Q: What does HSE06 give for ScHf2N3 (10-10) [P-3m1, no. 164] (film 11.0 angstroms in thickness) (remark: doubtful: it includes the strain energy of another functional's geometry)?
A: The specific surface energy is 3.0 J m-2.

Task: estimate the HSE06 result for neutral B at an interstitial site in CoNi7 [P-6m2, no. 187] (24-site supercell, μ_Ni at the Ni-rich limit) (remark: doubtful: it includes the strain energy of another functional's geometry).
Answer: defect formation energy -1.2 eV

Task: estimate the PBEsol result for InNiO3 [Pnma, no. 62] (remark: doubtful: two programs disagree under PBEsol).
Answer: magnetization M 0.1 μB/atom

Q: What does PBEsol give for Mg2Pd3Zn [P4/mmm, no. 123]?
A: The mean atomic volume is 15 Å3/atom.

Q: What does PBEsol give for a neutral Cu monovacancy in YScCu [P4/nmm, no. 129] (24-atom simulation cell, with respect to the elemental phases)?
A: The defect formation energy is 1.2 eV.

Task: estimate the PBEsol result for Cs2BaI4 [C2/m, no. 12].
Answer: mean atomic volume 50 Å3/atom

Q: What does r²SCAN give for neutral W on the Ni site (site 2 of 2) in WPtNi2 [I-4m2, no. 119] (36-atom simulation cell)?
A: The mean outward relaxation of the nearest neighbours around the defect is 0.030 angstrom and the greatest distance moved by any host atom is 0.088 angstrom.

Q: What does HSE06 give for Nb2AuC [R3m]?
A: The computed band gap is 0.0 eV.

Task: estimate the PBEsol result for a Hg-for-Ga substitution in Fe3Ga2 [R-3m, no. 166] (1/14 substitution).
Answer: a 4.064 angstrom, cell length c 12.82 angstrom, average of the 14 shortest interatomic distances from the doping site 2.739 angstrom and relative change in volume per atom 1.661 %

Q: What does r²SCAN give for a neutral O monovacancy (6-fold site) in Cd6SnO8 [Fm-3m, no. 225] (30-atom simulation cell)?
A: The mean outward relaxation of the nearest neighbours around the defect is -0.040 angstrom and the greatest distance moved by any host atom is 0.042 angstrom.

Task: estimate the r²SCAN result for a (0001) film of Cr2Mn (about 12 Å thick ({111} on the underlying cubic axes), with W for the outermost Cr) (remark: doubtful).
Answer: work function φ 4.0 eV

Task: estimate the HISS result for a Sb-for-As substitution (site 2 of 3) in In6NAs5 [Cm, no. 8] (1/15 substitution).
Answer: computed electronic gap between occupied and empty levels 0.028 eV

Task: estimate the HSE06 result for Pd substituting for Pt in Zr3Pt2AuAl3 [P31m] (1 in 6).
Answer: N(E) within ~0.4 eV of EF 0.391 states/eV per atom

Task: estimate the EAM (force field) result for Pt5Pd3 (1 1 0) [P4/mmm, no. 123] (film 5.9 angstroms in thickness).
Answer: specific surface energy 2.0 J m-2

Q: What does r²SCAN give for Ti5Cu3 [Im-3m]?
A: The longitudinal sound speed in the polycrystalline material is 5.120 km s⁻¹, the speed of sound (shear waves, polycrystal) is 1.805 km s⁻¹ and the Debye temperature ΘD from the average sound velocity is 248.9 K.

Task: estimate the HSE06 result for a Ni-for-Si substitution in CaF2-type CoSi2 (1/32 substitution).
Answer: substitutional energy 1.7 eV

Task: estimate the BEEF-vdW result for Pd5Zn4Al [P4/mmm, no. 123].
Answer: N(E) within ~0.2 eV of EF 0.392 states/eV per atom

Q: What does HSE12s give for CsIO3 (1 1 0) [Pmn21, no. 31] (film 15.0 angstroms in thickness)?
A: The computed band gap is 4.8 eV.
When bulk CsIO3 (R3m) is measured, the band gap is 4.2 eV (powder).

Q: What does r²SCAN+SOC give for Cs2MgBr4 (1 0 0) [I4/mmm, no. 139] (film 8.0 angstroms in thickness) (remark: doubtful: it includes the strain energy of another functional's geometry)?
A: The specific surface energy is 0.2 J m-2.

Task: estimate the TASK result for an As-for-N substitution in AgH4WNS4 [I-4, no. 82] (1/4 substitution).
Answer: optical transition energy (median) 5.739 eV

Q: What does MACE-MPA-0 (machine-learned potential) give for In4GaP4As [Imm2]?
A: The mean atomic volume is 26 Å3/atom.

Task: estimate the SevenNet-0 (machine-learned potential) result for V substituting for Ti in TiSi3C4 [Amm2] (1 in 6).
Answer: substitutional energy 1.1 eV

Q: What does PBEsol give for LiCd2La3Pd3 [Amm2]?
A: The mean atomic volume is 23 Å3/atom.

Task: estimate the r²SCAN+SOC result for a neutral Ir vacancy in Mo6IrCu [Pm-3] (32-atom cell, from the pure elements) (remark: doubtful: it includes the strain energy of another functional's geometry).
Answer: defect formation energy 3.5 eV